1. Zr3N4 [I-43d, cubic]: HSE06@PBE computed lowest direct bandgap 2.872 eV [lab value: Zr3N4 (cubic Th3P4 type, I-43d): band gap 1.6 eV (direct; spectroscopy combined with theory, soft X-ray spectroscopy)]
2. Pb2ZrTiO6 [P4mm, tetragonal]: PBE unit-cell edge length a 3.989 Å, density 7.514 g/cm3, avg. NN distance rNN 2.062 Å
3. Ga4Sb3P [P-43m, cubic]: PBEsol Poisson's ratio (Voigt–Reuss–Hill average) 0.253, HV (empirical estimate) 5.153 GPa, vL (polycrystal) 4.392 km/s, vt (polycrystal) 2.527 km/s, Debye temperature from elastic wave velocities 281.2 K
4. Na2ZnMnO4 [P-6m2, hexagonal]: SevenNet-l3i5 (machine-learned potential) Hill shear modulus 22.40 GPa, Young's modulus (Voigt–Reuss–Hill average) 59.74 GPa, elastic stiffness coefficient c11 92.96 GPa, elastic stiffness coefficient c12 64.25 GPa, elastic stiffness coefficient c13 39.58 GPa, elastic stiffness coefficient c33 76.80 GPa
5. SnSi5C4Ge2 [Cm], +0.75% biaxial strain in the (010) plane: r2SCAN cell volume per atom 14.5 Å^3/atom
6. rock-salt TiS: PBEsol DOS near EF (about ±0.4 eV) 0.948 states/eV per atom, highest Γ-point phonon frequency of the simulation cell 356.8 cm-1
7. scheelite-type ZrGeO4, +2.25% [001] uniaxial strain, lateral dimensions fixed: rigid-ion Morse (force field) elastic strain energy 5.703 meV per atom, uniaxial normal stress (compression negative) 7.248 GPa
8. CaCu5 [P6/mmm, hexagonal], (11-20) in-plane biaxial strain of +1%, no out-of-plane cell relaxation: PBE DOS near EF (about ±0.2 eV) 0.424 states/eV per atom
9. CSi2O6 [C2, monoclinic]: MACE-MPA-0 (machine-learned potential) lowest zone-centre optic mode frequency (negative when imaginary) 132.5 cm-1
10. B2NP [R3m, rhombohedral], (11-20) in-plane biaxial strain of +1.6%, no out-of-plane cell relaxation: PET-MAD-S 1.6 (machine-learned potential) (remark: without LO-TO splitting) highest-frequency Γ mode without LO–TO splitting 973 cm-1
11. RuCoNiSi6 [P3m1, trigonal], P = 1.5 GPa: PBEsol volumetric change -0.842 %
12. B2 MnZn [Pm-3m, cubic]: PBEsol (remark: not the ground state) cell volume per atom 12.7 Å^3/atom [lab value: volume 14.47 Å³/atom (diffraction)]
13. PtMn [P4/mmm, tetragonal]: optB86b-vdW magnetic moment 0.00 μ_B/atom
14. beta-Hg2MoO4 [P21/c], +0.8% uniaxial strain along [001]: HSE06@PBE (remark: doubtful: the k-points may have missed a band edge, or a crossing of bands) computed bandgap 2.92 eV
15. NiCoB2 [P21/m], -1.5% uniaxial strain along [100], other dimensions held: LDA (VWN) DOS near EF (about ±0.2 eV) 0.480 states/eV per atom
16. Zr2Se3S, 2D sheet, biaxial strain ε∥ = -3%: PBEsol avg. NN distance rNN 2.587 Å, vertical distance between the top and bottom atoms 3.304 Å, shortest Zr–X distance (X in the first shell) 2.519 Å, longest Zr–neighbour distance in the first coordination sphere 2.671 Å
17. Co2NiSi6 [P-3m1, trigonal], P = 8 GPa: r2SCAN DOS near EF (about ±0.2 eV) 0.201 states/eV per atom
18. Cs2HgTe [Fm-3m, cubic]: PBEsol unit-cell edge length a 8.802 Å, density 5.786 g/cm3, avg. NN distance rNN 3.811 Å
19. Ba2VNiO6 [P4/mmm, tetragonal]: PBE ΔEf -2.12 eV per atom
20. Pt2In3Ga [P-4m2, tetragonal], +1% strain applied along the [100] axis: PBE unit cell dimension c 6.366 Å, density 10.35 g/cm3, avg. NN distance rNN 2.736 Å, shortest Pt–X distance (X in the first shell) 2.701 Å, longest Pt–neighbour distance in the first coordination sphere 2.811 Å, ⟨ε⊥⟩ -0.408 %
21. trirutile-type MgTa2O6, +0.8% strain applied along the [001] axis: SevenNet-0 (machine-learned potential) cell volume per atom 11.8 Å^3/atom [lab value: unstrained MgTa2O6 (P42/mnm): volume 11.38 Å³/atom (diffraction)]
22. 3C-SiC [F-43m], +1% uniaxial strain along [110]: LDA (VWN) me* 0.30 m₀ [lab value: unstrained SiC (zincblende, F-43m): electron mass 0.31 m_e]
23. Pt2Mo-type VNi2 [Immm, orthorhombic], +1% strain applied along the [100] axis: MEAM (force field) (remark: doubtful: it relaxed to a cell whose proportions differ from the given one's by over 8%) elastic strain energy 0.756 meV per atom, uniaxial normal stress (compression negative) 1.920 GPa
24. AuLuSSe [R3m, rhombohedral]: SevenNet-l3i5 (machine-learned potential) Hill shear modulus 7.35 GPa, Young's modulus (Voigt–Reuss–Hill average) 20.21 GPa, elastic stiffness coefficient c11 77.90 GPa, elastic stiffness coefficient c12 51.62 GPa, elastic stiffness coefficient c13 5.03 GPa, elastic stiffness coefficient c33 25.01 GPa
25. MgInAlO4 [R3m, rhombohedral], P = 3 GPa: SevenNet-l3i5 (machine-learned potential) cell volume per atom 11.3 Å^3/atom
26. MnFe2Co [P3m1]: MEAM (force field) Hill shear modulus 51.57 GPa, Young's modulus (Voigt–Reuss–Hill average) 140.9 GPa, elastic stiffness coefficient c11 248.3 GPa, elastic stiffness coefficient c12 146.8 GPa, elastic stiffness coefficient c13 126.7 GPa, elastic stiffness coefficient c33 286.1 GPa
27. SrPbHf2O6 [Amm2, orthorhombic], -1.6% strain applied along the [010] axis: PBEsol elastic strain energy 2.862 meV per atom, uniaxial normal stress (compression negative) -3.975 GPa
28. tetragonal BaNi2As2, +3% [001] uniaxial strain, lateral dimensions fixed: PBE DOS near EF (about ±0.2 eV) 0.786 states/eV per atom
29. spinel CdCr2Se4 [Fd-3m]: HSE06 maximum spin magnetic moment on a single atom 3.248 Bohr magnetons
30. Ga6Se7 [P21/m, monoclinic]: PET-OMAD-S (machine-learned potential) (remark: doubtful: it relaxed to a cell whose proportions differ from the given one's by over 8%) ΔEf -0.42 eV per atom
31. Ba2ZrSnO6 [P4/mmm, tetragonal]: PBEsol cell volume per atom 14.4 Å^3/atom
32. HfZr2N3 [C2/m, monoclinic]: PBEsol DOS near EF (about ±0.4 eV) 0.321 states/eV per atom